Simulation summary

Within GGA-PBEsol, TiAg (P4/nmm) is found to have a density of 7.895 g/cm³, a nearest-neighbor distance averaged over all atoms of 2.750 Å, a length of lattice vector a of 3.227 Å, a lattice parameter c of 6.291 Å and a mean distance d_avg of the 9 nearest atoms from the Ag site of 2.814 Å. Experiment gives it a = 2.903 Å.
Within AM05, Ba2BiTaO6 (Pmm2) is found to have a volume per atom of 17.8 Å³/atom.
SnCO4 (P4/nbm) was studied in r²SCAN+rVV10 (remark: doubtful), where its D(E) averaged from about 0.4 eV below to about 0.4 eV above EF equals 0.050 states/eV per atom.
Within LDA, ordered MoSe1.5Te0.5 (P-3m1) (P-3m1-ordered, unlike-pair fraction 24%) (remark: doubtful: the gap is so narrow that the bands may be inverted) is found to have a hole eff. mass (directional harmonic avg.) of 1.558 m₀.